DFT results

Formula	Symmetry	Theory	Remark	Highest phonon wavenumber at q = 0 (without LO–TO splitting) [cm^-1]	lab value
Li$_2$Nb$_4$O$_{11}$ (lithium niobium oxide)	C2/c	r2SCANh	without LO-TO splitting	883	-
LiDyO$_2$ (lithium dysprosium oxide)	Pnma	r2SCAN0	without LO-TO splitting	700	-
Na5AlO4	Pbca	r2SCAN0	without LO-TO splitting	805	-
stoiberite (Cu$_5$V$_2$O$_{10}$)	-	r2SCAN+U	without LO-TO splitting	983	-
BaSr$_2$O$_3$ (barium strontium oxide)	P$\bar{3}$m1	r2SCANh	without LO-TO splitting	439	-
B20 ruthenium monosilicide	-	r2SCAN0	without LO-TO splitting	467	-
BaTe$_2$O$_6$	Cmcm	r2SCANh	without LO-TO splitting	831	-
CaMo2O4	Fd-3m	r2SCAN+U	without LO-TO splitting	582	-
dysprosium oxytelluride	I4/mmm	HSE06 hybrid DFT	without LO-TO splitting	526	-
TlAs$_3$O$_8$	C2/c	HSE06 hybrid DFT	without LO-TO splitting	907	-
InAl$_2$N$_3$ (indium aluminum nitride)	Cmc2$_1$	HSEsol	without LO-TO splitting	737	-
ordered Mg$_{0.5}$Zn$_{0.5}$Te$_{0.25}$Se$_{0.75}$	C2	HSEsol	without LO-TO splitting	294	-
LuGaO3	P63cm	r2SCAN+rVV10	without LO-TO splitting	726	-
KV$_3$O$_7$ (potassium vanadium oxide)	C2/m	r2SCAN meta-GGA	without LO-TO splitting	1030	-
bismuth oxide	P$\bar{4}$2$_1$c	r2SCANh	without LO-TO splitting	654	-
α-zinc metaphosphate	-	r2SCANh	without LO-TO splitting	1278	-
cubic BaZrO3	Pm-3m	r2SCAN meta-GGA	without LO-TO splitting	495	highest zone-centre phonon 516 cm⁻¹ (cubic perovskite, single crystal, infrared reflectivity with Kramers-Kronig analysis)
LaZrSbO$_6$	P312	r2SCAN meta-GGA	without LO-TO splitting	658	-
ordered Ba$_{0.25}$Sr$_{0.75}$ZrO$_3$	Pm	r2SCAN meta-GGA	without LO-TO splitting	791	-
MgMnCr4O8	F-43m	r2SCAN+U	without LO-TO splitting	684	-
chalcopyrite magnesium germanium arsenide	-	HSEsol	without LO-TO splitting	300	-
Mg2Cd2TeSe3	C2	HSEsol	without LO-TO splitting	290	-
Si$_2$(CN$_2$)N$_2$	Aea2	HSE06 hybrid DFT	without LO-TO splitting	2354	-
Cu2BeSiTe4	I-42m	r2SCAN+rVV10	without LO-TO splitting	468	-
YCu$_3$Se$_3$ (yttrium copper selenide)	R$\bar{3}$	HSE06 hybrid DFT	without LO-TO splitting	201	-
BiScO4	P2/c	r2SCANh	without LO-TO splitting	697	-
Cu$_2$CdSiSe$_3$S	Cm	r2SCAN meta-GGA	without LO-TO splitting	461	-
Li3Bi2(BO3)3	P21/c	r2SCANh	without LO-TO splitting	1428	-
α-bismuth triborate	-	r2SCAN meta-GGA	without LO-TO splitting	1476	highest zone-centre phonon 1484 cm⁻¹ (single crystal, 300 K, polarized infrared reflectivity)
Ti$_2$SnO$_6$ (titanium tin oxide)	P$\bar{3}$1m	B3LYP	without LO-TO splitting	733	-
Bi2Al4O9	Pbam	HSE06 hybrid DFT	without LO-TO splitting	934	highest zone-centre phonon 922 cm⁻¹ (powder, FTIR absorption peak)
Lu$_6$TeO$_{12}$	R$\bar{3}$	r2SCAN meta-GGA	without LO-TO splitting	713	-